Formula, Space group, System, Method, Cell volume per atom [Å³/atom], experimental value
alpha-CsPbI3, Pm-3m, at 2 GPa, PBEsol+D3, 44.0, "CsPbI3 (Pnma) at ambient pressure: volume 44.39 Å³/atom (293 K, diffraction)"